Formula & Space group & System & Theory & Remark & Result & experiment \\
\hline
Sn3VS8 & Pmm2 & - & PBE+D3(BJ) & - & ρ 4.488 g/cm³; mean nearest-neighbour distance 2.521 Å; cell parameter a 3.506 Å; cell parameter along the b axis 11.36 Å; length of lattice vector c 6.165 Å; mean bond length between the Sn site and its 6 nearest neighbours 2.621 Å & - \\
ordered In0.75Ga0.25Se & P3m1 & under biaxial strain of -2% in the (0001) plane & PBE+D3(BJ) & - & computed lowest direct band-gap energy E_dir 0.691 eV & - \\
TiMo2Si2C5 & R3m & - & optB86b-vdW & doubtful: it includes the strain energy of another functional's geometry & heat of formation 0.07 eV atom⁻¹ & - \\
orthorhombic BaBr2 & Pnma & - & PBE & - & effective mass of electrons 0.67 m₀ & - \\
VPtTe4 & P2/m & under biaxial strain of +2% in the (001) plane & LDA & - & density of states within about 0.2 eV of the Fermi energy 0.694 states/eV per atom; spin polarisation of the electronic states near the Fermi level 54.73 %; largest on-site spin moment 1.640 Bohr magnetons & - \\
ordered Cd0.5Hg0.25Zn0.25Se & Cm & under biaxial strain of -1% in the (001) plane & PBE & - & longest Hg–X distance (X = first-shell neighbor) 2.719 Å; ε_⊥ (normal to the (001) plane) 1.120 % & - \\
Sn15C & Amm2 & - & PBE & - & ρ 5.542 g/cm³; mean nearest-neighbour distance 2.709 Å; cell parameter a 4.583 Å; cell parameter along the b axis 18.18 Å; length of lattice vector c 12.89 Å; first-shell ⟨d⟩ at the Sn site 2.829 Å & - \\
Hf5Nb3 & Pm & at p = 5 GPa & WC & - & density of states within about 0.2 eV of the Fermi energy 1.082 states/eV per atom & - \\
CuAu-ordered Ga0.5Al0.5N & - & - & PBE & - & computed electronic band gap 2.65 eV & - \\
tetragonal PbO & - & - & HSE06 & - & computed lowest direct band-gap energy E_dir 3.260 eV & smallest direct gap 2.84 eV (300 K, optical absorption) \\
CdSnO2 & P4/nmm & - & optB88-vdW & - & computed lowest direct band-gap energy E_dir 1.409 eV & - \\
AuZn2Sn2 & Ccc2 & - & PBEsol+D3(BJ) & doubtful: it includes the strain energy of another functional's geometry & heat of formation 0.04 eV atom⁻¹ & - \\
Cs2Pd2PtS4 & Fmmm & - & SCAN & doubtful & effective mass of electrons 1.41 m₀ & - \\
ordered W0.5Mo0.5O3 & Amm2 & sheared by +2.25% between the [010] and [001] axes & MACE-MPA-0 (machine-learned potential) & - & strain energy 0.634 meV atom⁻¹; stress in shear 0.629 GPa & - \\
WSSe & - & nanosheet, biaxial in-plane strain ε = +3% & AM05 & - & computed lowest direct band-gap energy E_dir 1.486 eV & - \\
hcp Mg & - & under biaxial strain of -0.8% in the (11-20) plane & PBEsol & - & ε_⊥ (normal to the (11-20) plane) 0.410 % & - \\
TaVO5 & P2_1/m & under biaxial strain of -1.5% in the (010) plane & r²SCAN & - & hole effective mass (harmonic mean over directions) 2.280 m₀; strain energy 5.510 meV atom⁻¹; half-trace of the in-plane stress tensor (compression negative) -4.639 GPa & - \\
NbRuAl2 & I-4m2 & - & PBE & - & density of states within about 0.2 eV of the Fermi energy 0.533 states/eV per atom; Fermi velocity averaged over the Fermi surface 3.737 10⁵ m/s & - \\
scheelite-type NaO4I & I4_1/a & under biaxial strain of -3% in the (001) plane & PET-OMAD-S+D3(BJ) (machine-learned potential) & - & volume per atom 13.3 Å³ per atom & unstrained NaO4I (I41/a): volume 14.18 Å³/atom (diffraction) \\
Ti & P6/mmm & - & GFN1-xTB (tight binding) & - & bulk modulus B 146 GPa & bulk modulus 138 GPa (ω) \\
W2Mo & Fmmm & ε = +1.5% along [010], all other strain components zero & EAM (force field) & - & strain energy 5.334 meV atom⁻¹; uniaxial tensile stress (negative in compression) 7.091 GPa & - \\
Sc2O3 & P6/mmm & - & PET-OMat-S+D3(BJ) (machine-learned potential) & - & volume per atom 14.8 Å³ per atom & Sc2O3 (Ia-3): volume 11.89 Å³/atom (296 K, diffraction) \\
In2AlAs3 & P3m1 & - & HSE06 & - & computed lowest direct band-gap energy E_dir 1.124 eV & - \\
ZrSi2O6 & C222 & at p = 3 GPa & HSE06 & - & computed lowest direct band-gap energy E_dir 7.042 eV & - \\
ordered Si2.5Ge0.5N4 & Pm & - & LDA & doubtful: it includes the strain energy of another functional's geometry & heat of formation -1.30 eV atom⁻¹ & - \\
diamond cubic Si & Fd-3m & - & Tersoff (force field) & - & volume per atom 20.0 Å³ per atom & volume 20.02 Å³/atom (298 K, diffraction) \\
SiC & P-6m2 & +3.6% biaxial strain in the (0001) plane, other dimensions held & LDA & - & strain energy 71.90 meV atom⁻¹; half-trace of the in-plane stress tensor (compression negative) 21.96 GPa & - \\
delafossite ScCuO2 & R-3m & uniaxial strain ε = -1.2% along [0001] & PBEsol & - & cell parameter a 3.222 Å; length of lattice vector c 16.78 Å; ρ 4.640 g/cm³; mean nearest-neighbour distance 1.880 Å; smallest first-neighbour distance of scandium 2.108 Å; longest Sc–X distance (X = first-shell neighbor) 2.108 Å & unstrained ScCuO2 (3-layer polytype, R-3m): a = 3.223, c = 17.071 Å (powder X-ray diffraction) \\
CsCl-type LiAg & - & - & WC & doubtful & Fermi velocity averaged over the Fermi surface 8.942 10⁵ m/s & - \\
W3Ge2Si4 & Fmm2 & - & r²SCAN & doubtful & density of states within about 0.2 eV of the Fermi energy 0.086 states/eV per atom & - \\
LiF & Fm-3m & uniaxial strain ε = +0.5% along [001] & r²SCAN & - & volume per atom 8.2 Å³ per atom & unstrained LiF (Fm-3m): volume 8.17 Å³/atom (diffraction) \\
Sr3Co2MoO9 & P6_3/mmc & - & PBE+U & - & largest on-site spin moment 0.000 Bohr magnetons & - \\